Calculated properties

At the PBEsol level, LiHS [Ama2] shows a static relative permittivity of 5.3. At the B1WC level, BeS [P-3m1] shows a calculated E_gap of 4.62 eV. Experiment gives BeS (F-43m) a band gap of 5.5 eV. At the r2SCAN level, SnZnP2 [P-4m2] (-0.8% (001) biaxial strain) shows an atomic volume of 22.4 Å³ per atom. According to PET-OMat-S (machine-learned potential), Co2MoB4 [Immm] has an E_f of -0.40 eV atom⁻¹. At the PBEsol level, Al3InN4 [Pm] shows an atomic volume of 11.6 Å³ per atom. At the PET-MAD-S 1.6 (machine-learned potential) level, Cu5Ge [P2/m] shows an atomic volume of 12.1 Å³ per atom. According to N12, Ag2Sb2O7 [C2/m] (remark: doubtful: it relaxed to a cell whose proportions differ from the given one's by over 8%) has an E_f of -0.75 eV atom⁻¹. At the MS-B86bl level, Si [Ia-3] (+1.8% shear strain between [001] and [110]) shows a strain energy of 1.265 meV per atom and a shear stress of 1.261 GPa. According to TM, CaZrO3 [R-3c] has an atomic volume of 13.2 Å³ per atom. Experiment gives CaZrO3 (Pm-3m) a volume of 12.99 Å³/atom (diffraction). At the PBEsol level, CdSnO3 [P21/m] (-2.25% uniaxial strain along [010]) shows a lowest q = 0 optical phonon frequency ν_opt (minus sign if imaginary) of 51.65 cm^-1. According to MACE-MPA-0 (machine-learned potential), HfTi3CN3 [I4mm] has an incompressibility of 278 GPa. According to GLLB-SC, KInCl3 [R3] (+0.5% biaxial strain in the (0001) plane) has a calculated minimum direct energy gap of 3.785 eV. At the PET-OMAD-S (machine-learned potential) level, SnZr6Ag [P-6m2] shows a lowest q = 0 optical phonon frequency ν_opt (minus sign if imaginary) of 69.46 cm^-1. At the PET-OMat-S (machine-learned potential) level, γ′-Co4N (ε_[111] = +2%, uniaxial) (remark: without LO-TO splitting) shows a highest-frequency Γ mode without LO–TO splitting of 623 cm^-1. According to PBEsol, PdCuGa2 [P4/mmm] (remark: without LO-TO splitting) has a highest-frequency Γ mode without LO–TO splitting of 204 cm^-1. According to r2SCAN, NbTi [Fd-3m] (remark: without LO-TO splitting) has a highest-frequency Γ mode without LO–TO splitting of 226 cm^-1.